DFT results

LDA run on PdAuIn2 (space group P-3m1) finished: volume = 20.1 Å³/atom
r²SCAN run on CaRuCu2 (space group R3m) finished: volume = 18.8 Å³/atom
MS2 run on CsH2I (space group Pmmn) finished: volume = 31.8 Å³/atom
PBEsol run on Ca2SeH2 (space group I4/mmm) finished: volume = 16.2 Å³/atom
PBEsol run on MgNi2Ga (space group P4/mmm) finished: volume = 12.5 Å³/atom
r²SCAN run on SrAg2S2 (space group I41/amd), +1% uniaxial strain along [110] finished: volume = 24.0 Å³/atom
rVV10 run on TaNbCSe2 (space group C2/m) finished: volume = 17.9 Å³/atom
PBEsol run on MoFeCoSi (space group F-43m) finished: volume = 11.8 Å³/atom
r2SCAN+D3(BJ) run on ScClIBr (space group C2) finished: volume = 32.9 Å³/atom
PET-OMAD-S (machine-learned potential) run on InRu2Al3 (space group P4/mmm) (remark: doubtful: it relaxed to a cell whose proportions differ from the given one's by over 8%) finished: volume = 15.4 Å³/atom
r2SCAN+rVV10 run on Cd7S2Te5 (space group R3m) finished: volume = 31.7 Å³/atom
PBEsol run on Sc2InAlN4 (space group C2/m), -0.8% uniaxial strain along [100] finished: volume = 10.8 Å³/atom
r²SCAN run on SbTe2 (space group C2/m) finished: volume = 33.3 Å³/atom
rev-vdW-DF2 run on In2Al2P3As (space group Fmm2) finished: volume = 24.1 Å³/atom
LDA run on ordered CdS0.2Se0.2Te0.6 (space group R3m), +0.8% uniaxial strain along [0001] finished: volume = 30.5 Å³/atom
HSE06 run on L12 ZrRh3, +2.4% biaxial strain in the (111) plane finished: volume = 15.5 Å³/atom; vs experiment: unstrained ZrRh3 (Pm-3m): volume = 14.68 Å³/atom (diffraction)
LDA run on ordered Sn0.125Ge0.75Si0.125 (space group P3m1) finished: volume = 22.8 Å³/atom
PBEsol run on HfTaNbC3 (space group P3m1), -1.2% biaxial strain in the (11-20) plane finished: volume = 11.2 Å³/atom
r2SCAN+D3(BJ) run on CaMgYWO6 (space group Cm) finished: volume = 12.4 Å³/atom
PET-OMat-S (machine-learned potential) run on Hg3Se2Te (space group P3m1) finished: volume = 32.9 Å³/atom
Stillinger-Weber (force field) run on ordered Cd0.75Zn0.25S0.25Te0.75 (space group P3m1) finished: volume = 30.1 Å³/atom
r²SCAN run on Ru4ZrGe3 (space group Im-3m) finished: volume = 14.4 Å³/atom
HSE06 run on In2MnCdF6 (space group Fm-3m) (remark: not the ground state) finished: volume = 16.5 Å³/atom
HSE12 run on NaGaAs (space group C2/m), at 3 GPa finished: volume = 21.7 Å³/atom
r2SCAN+D3(BJ) run on LiY4Zn2Al (space group R-3m) finished: volume = 23.1 Å³/atom
HSE12 run on BaSrSn (space group F-43m) finished: volume = 46.5 Å³/atom
r²SCAN run on HfNb (space group Cmmm) finished: volume = 19.8 Å³/atom
PET-OMAD-S (machine-learned potential) run on LuSc3N4 (space group P4/mmm) finished: volume = 11.5 Å³/atom
PBEsol run on BaPdNiAl (space group R3m) finished: volume = 21.9 Å³/atom
MS2 run on KSnAs (space group R3m) finished: volume = 31.5 Å³/atom; vs experiment: KSnAs (P63mc): volume = 31.13 Å³/atom (diffraction)
PBEsol+SOC run on Hf4N (space group Pm-3m), -2.25% uniaxial strain along [001] finished: volume = 17.5 Å³/atom
PBEsol run on NaIrTe2 (space group P63/mmc), +0.75% biaxial strain in the (0001) plane finished: volume = 25.9 Å³/atom